Simulation summary

DFT (PBEsol) gives Ca2UO5 in #14 a volume of 14 Å³/atom.
DFT (r2SCAN) gives KSbP2S6 in #1 a volume of 28 Å³/atom. In the lab, KSbP2S6 (P21) shows a volume of 24.63 Å³/atom (293 K, diffraction).
DFT (r2SCAN) predicts that BaNbO2N in #26 has a volume of 14 Å³/atom.
DFT (r2SCAN) gives LiZrSe2 in I41/amd a volume of 20 Å³/atom.
r2SCAN+U predicts that NaV4O9 in #7 has a volume of 12 Å³/atom.
DFT (r2SCAN) gives Cu2CoAlO4 in P-3m1 a volume of 10 Å³/atom.
DFT (r2SCAN) gives In2Sb4Te in R-3m a volume of 31 Å³/atom.
r2SCAN+rVV10 predicts that Hf3AsSe2 in #189 has a volume of 19 Å³/atom.